With optB88-vdW, we obtain for a 2D form of NbS8Sn3 (C2/m) (1 monolayer) a formation energy of -0.53 eV/atom.

With DFT-PBEsol, we obtain for Al4CoIrRh (Amm2) a formation energy of -0.74 eV/atom.

With PBEsol+D3, we obtain for CaCuF5 (C2/c) (remark: not the ground state; doubtful: it includes the strain energy of another functional's geometry) a formation energy of -2.40 eV/atom.

With r2SCAN+SOC, we obtain for Ti4C3Ge (P63/mmc) a formation energy of -1.01 eV/atom.

Calculations on Pb5SnTe6 (C2/m) with PET-OMat-S (machine-learned potential) yield a formation energy of -0.39 eV/atom.

Calculations on Ti2Pt2S5O3 (Cm) with DFT-HSE06 (remark: doubtful: it includes the strain energy of another functional's geometry) yield a formation energy of -1.11 eV/atom.

Calculations on Cd2F5K (Immm) with r2SCAN+D3(BJ)-ATM yield a formation energy of -2.61 eV/atom.

With DFT-r2SCAN, we obtain for In2Sn7 (P-31m) a formation energy of 0.18 eV/atom.

Calculations on Al4Mo2NbTi3 (P1) with DFT-PBEsol yield a formation energy of -0.27 eV/atom.

Calculations on La2O5Se2Ta2 (I4/mmm) with SOGGA (remark: doubtful: it includes the strain energy of another functional's geometry) yield a formation energy of -2.60 eV/atom.

With DFT-r2SCAN, we obtain for Ti2PtCuAl2 (P-6m2) a formation energy of -0.64 eV/atom.

Calculations on Rh3Ru3Ta2 (Pm) with MACE-MPA-0 (machine-learned potential) yield a formation energy of -0.40 eV/atom.

Calculations on MnS2 (P6_3mc) with MS1 (remark: doubtful: it includes the strain energy of another functional's geometry) yield a formation energy of -0.69 eV/atom. Measurements on MnS2 (Pa-3) find a formation enthalpy of -210 kJ/mol (298 K, thermochemical tables).

Calculations on Ge2BiSbSe5 (Cm) with PET-MAD-S 1.6 (machine-learned potential) yield a formation energy of -0.23 eV/atom.

With DFT-PBEsol, we obtain for InAl2B2As5 (R3m) a formation energy of 0.05 eV/atom.

Calculations on MgZn3S3Te (Pm) with PET-OMat-S (machine-learned potential) yield a formation energy of -0.85 eV/atom.

With DFT-PBEsol, we obtain for Ir3W (Pm-3m) a formation energy of -0.28 eV/atom.

With N12, we obtain for Ag3Ni5 (Cmmm) a formation energy of 0.24 eV/atom.

With DFT-PBEsol, we obtain for GaRh2Sc4 (R-3m) a formation energy of -0.70 eV/atom.

Calculations on Cu7Zn2 (P-62m) with GAM (remark: doubtful: it includes the strain energy of another functional's geometry) yield a formation energy of 0.02 eV/atom.

Calculations on AlInS3 (C2/m) with r2SCAN+D3(BJ) yield a formation energy of -0.99 eV/atom.

Calculations on Bi3In3Se5Te (Cm) with DFT-HSE06 yield a formation energy of -0.34 eV/atom.

With DFT-PBEsol, we obtain for B16CaMg3 (Pm) a formation energy of -0.18 eV/atom.

Calculations on MgPd6Zn5 (Cmmm) with DFT-HSE06 (remark: doubtful: it includes the strain energy of another functional's geometry) yield a formation energy of -0.75 eV/atom.

Calculations on BiSc2Se (R3m) with DFT-PBEsol yield a formation energy of -1.15 eV/atom.

Calculations on YHfCu4 (P4/mmm) with DFT-HSE06 (remark: doubtful: it includes the strain energy of another functional's geometry) yield a formation energy of -0.14 eV/atom.

With vdW-DF, we obtain for a sheet of AsP (C2/m) (1 layer) (remark: doubtful: it includes the strain energy of another functional's geometry) a formation energy of 0.15 eV/atom.

With DFT-r2SCAN, we obtain for TiW8 (I4/mmm) a formation energy of -0.06 eV/atom.

Calculations on Cs2BaCd2O4 (C2/m) with SevenNet-l3i5 (machine-learned potential) yield a formation energy of -1.42 eV/atom.

Calculations on C6Nb2Ta3V (C2/m) with DFT-r2SCAN yield a formation energy of -0.68 eV/atom.

With DFT-PBEsol, we obtain for Li3NaNpO5 (Cm) a formation energy of -2.35 eV/atom.

With TM, we obtain for Al2Ir (P-62m) (remark: doubtful: it includes the strain energy of another functional's geometry) a formation energy of -0.72 eV/atom.